Simulation summary

Sb<sub>2</sub>S<sub>3</sub> (antimony(III) sulfide) (space group Pnma, No. 62), two-dimensional crystal, layer count 1
functional: PBE+D3(BJ)
ionization potential: 5.39 eV

GeC (space group R3m), neutral C vacancy (site 5 of 5), 30-atom cell
functional: GFN1-xTB (tight binding)
theoretical gap between filled and empty levels: 0.000 eV

ZnTi<sub>4</sub>SiC<sub>2</sub> (space group P-6m2, No. 187), neutral Ti vacancy (V<sub>Ti</sub>) (site 2 of 2), 32-atom host supercell
functional: PBE
density of states within about 0.4 eV of the Fermi level: 0.507 states/eV per atom

YKC<sub>4</sub>(010) surface (space group C2/m, No. 12), 9.7-Å-thick slab
functional: PBE
surface energy: 0.62 J/m²

In<sub>2</sub>Ag<sub>9</sub>Au (space group P4/mmm, No. 123)
functional: PW91
remark: doubtful
density of states within about 0.4 eV of the Fermi level: 0.269 states/eV per atom

Zn<sub>4</sub>CdMg<sub>3</sub>O<sub>8</sub> (space group P3m1, No. 156)
functional: PBEsol
volume: 12.3 Å³ per atom

CrI2 (space group Cmc21)
functional: HSE06
largest spin moment on one atom: 3.829 μB
measured: ordered moment 2.95 μB (for Cr, 8 K, time-of-flight neutron powder diffraction)

MgO (space group F-43m), (110) surface, 6.5 Å film
functional: MS2
remark: doubtful: it includes the strain energy of another functional's geometry
surface energy: 1.49 J/m²
measured: MgO (Fm-3m): mean surface energy 1 J/m² (298 K)

WVN2 (space group P-3m1), (10-10) surface, 9.7 Å film
functional: WC
work function: 4.34 eV

KF (space group Fm-3m), (001) surface, 10.8 Å film
functional: WC
remark: doubtful: it includes the strain energy of another functional's geometry
surface energy: 0.19 J/m²

PbGeO<sub>4</sub>(010) surface (space group Cmmm, No. 65), 13.7-Å-thick slab
functional: r2SCAN
theoretical band gap: 0.22 eV

ReMoWS<sub>6</sub> (space group Cm, No. 8), two-dimensional crystal, 2-layer
functional: rev-vdW-DF2
cleavage energy: 0.42 J/m²

AlMn<sub>2</sub>ScC (space group P4/mmm, No. 123)
functional: PBEsol
density of states within about 0.4 eV of the Fermi level: 0.745 states/eV per atom
spin polarisation near the Fermi level: -12.87 %
largest spin moment on one atom: 1.361 μB

LiFe6Ge4 (space group R-3m)
functional: PBEsol
volume: 12.4 Å³ per atom
measured: volume 13.13 Å³/atom (diffraction)

CuBa<sub>2</sub>O<sub>2</sub>Cl (space group R-3m, No. 166), Zn at the Cu position (Zn<sub>Cu</sub>), 1-in-4 replacement
functional: PBE
net spin moment of the cell: 0.984 μB
largest spin moment on one atom: 0.252 μB

Zr2CN (space group R-3m), (11-20) surface, 4.9 Å film
functional: PBE
density of states within about 0.2 eV of the Fermi level: 0.406 states/eV per atom